Computed values

* CdNi₂O₄ in Fd3̄m, ε_biax = +0.75% in the (110) plane: DFT-PBEsol atomic volume 10.8 Å^3/atom
* Sb₂Se₂Te, 2D sheet: r2SCAN+D4 IP 5.66 eV
* Pt₂ZrTiS₈, 2D sheet: DFT-PBE nearest-neighbor distance averaged over all atoms 2.438 angstrom, separation of the outermost nuclei along the surface normal 3.002 angstrom, cell length a 3.569 angstrom, lattice parameter b 11.81 angstrom, average of the 6 shortest interatomic distances from the Pt site 2.426 angstrom
* WCrB₈ in C2/m: DFT-PBE cell length a 7.474 angstrom, lattice parameter b 2.925 angstrom, c lattice constant 7.444 angstrom, crystallographic density Dx 6.649 g/cm3, nearest-neighbor distance averaged over all atoms 1.838 angstrom, angle β between the conventional lattice vectors a and c 98.37 degrees
* SnSiO₄ in Pmn2₁, ε_biax = -0.75% in the (100) plane: HSE06@PBE calculated band gap 4.02 eV
* NiAs-type niobium(II) sulfide, ε_biax = +3% in the (0001) plane: MS2 atomic volume 16.0 Å^3/atom; vs experimental value: unstrained NbS (P63/mmc): volume 15.42 Å³/atom (diffraction)
* Ge4S7Se in R3m: DFT-PBE minimum optical phonon frequency ω_min at the Γ point (imaginary modes negative) 74.09 cm-1
* zirconium(IV) selenide in P3̄m1: DFT (LDA) bulk elastic modulus 37 GPa